Simulation summary

formula, space group, case, theory, volume [Å³/atom], measured
rutile-type ZrO2, P42/mnm, -, MS2, 13, ZrO2 (P21/c): volume 11.72 Å³/atom (diffraction)
hexagonal Mo₂P₃, P6̄m2, -, mBEEF, 15, -
monoclinic FrAu₂CuSe₂, C2/m, -1% uniaxial strain along [010], r2SCAN+D3(BJ)-ATM+SOC, 31, -
monoclinic Cs₂Li₂Cd₂Te₃Se, C2, -, DFT-PBEsol, 31, -